monoclinic Al1 In6 N7 (C2/m); PBE (remark: doubtful: the gap is so narrow that the bands may be crossed or inverted); calculated smallest valence-to-conduction band gap at the same k-point 0.788 eV
rhombohedral As1 Sb1 Se2 Te1 (R3m); MS2; calculated smallest valence-to-conduction band gap at the same k-point 0.361 eV
rhombohedral Al1 In1 O3 (R3c), under uniaxial strain of +0.75% in the [1-100] direction; HSE06@PBE; calculated smallest valence-to-conduction band gap at the same k-point 4.002 eV
CdZnS2 (Ima2); HSE06@PBE; calculated smallest valence-to-conduction band gap at the same k-point 2.394 eV
orthorhombic Br2 Cs2 I4 Sn1 (Imm2); HSE06@PBE; calculated smallest valence-to-conduction band gap at the same k-point 1.248 eV [experiment: Br2 Cs2 I4 Sn1 (alloy, Fm-3m): band gap = 1.4 eV (film, from diffuse reflectance spectra)]
sodium sulphate-V, under biaxial strain of +3% in the (001) plane; HSE06@PBE; calculated smallest valence-to-conduction band gap at the same k-point 6.924 eV
Ca3CdO4 (Cmmm), -1.5% uniaxial strain along [100]; GW (G0W0@PBEsol); calculated smallest valence-to-conduction band gap at the same k-point 4.465 eV
Sb3In2GaSe6Te3, sheet; HSE06; calculated smallest valence-to-conduction band gap at the same k-point 1.133 eV
monoclinic Se7 Te1 W4 (Cm), under uniaxial strain of +1.6% in the [010] direction; HSE06@PBE; calculated smallest valence-to-conduction band gap at the same k-point 1.591 eV
rhombohedral Bi1 Sb1 Se3 (R3m); r2SCAN; calculated smallest valence-to-conduction band gap at the same k-point 0.477 eV
orthorhombic Br2 O1 Sr2 (Cmmm); HSE06@PBE; calculated smallest valence-to-conduction band gap at the same k-point 4.833 eV
smithsonite (zinc carbonate); rSCAN; calculated smallest valence-to-conduction band gap at the same k-point 5.357 eV
ScBi2GaO6 (R3), -1.5% uniaxial strain along [0001], other dimensions held; B3LYP; calculated smallest valence-to-conduction band gap at the same k-point 4.768 eV
tetragonal zirconium oxysulfide; r2SCAN; calculated smallest valence-to-conduction band gap at the same k-point 1.188 eV
1T-SnSe2 (P-3m1); GW (G0W0@PBE); calculated smallest valence-to-conduction band gap at the same k-point 1.358 eV [experiment: smallest direct gap = 1.62 eV (CdI2 type, single crystal, 300 K, forbidden direct transitions, optical absorption edge)]
Bi1 Sc1 Se2 Te1, 2D sheet; r2SCAN; calculated smallest valence-to-conduction band gap at the same k-point 1.038 eV
monoclinic Cu2 In1 O4 Sc1 (C2/m), under biaxial strain of -1.5% in the (001) plane; PBEsol; calculated smallest valence-to-conduction band gap at the same k-point 1.363 eV
tetragonal bismuth antimonate (BiSbO₄) (I4₁/a), at a pressure of 7.5 GPa; AM05; calculated smallest valence-to-conduction band gap at the same k-point 2.297 eV
Na3As (P63/mmc); HSE06; calculated smallest valence-to-conduction band gap at the same k-point 0.762 eV
monoclinic Ge1 I3 Tl1 (P2₁/m); SCAN; calculated smallest valence-to-conduction band gap at the same k-point 2.230 eV
trigonal Al1 Ba1 H1 Si1 (P3m1), under biaxial strain of -1.6% in the (0001) plane; PBE; calculated smallest valence-to-conduction band gap at the same k-point 1.290 eV
rhombohedral Bi1 Li2 Nb1 O6 (R-3); HSE06@PBE; calculated smallest valence-to-conduction band gap at the same k-point 2.959 eV
K2Na2OI2 (I4/mmm); HSE06; calculated smallest valence-to-conduction band gap at the same k-point 2.681 eV
Ga1 In1 Se2, 2D sheet; HSE06@PBE; calculated smallest valence-to-conduction band gap at the same k-point 2.151 eV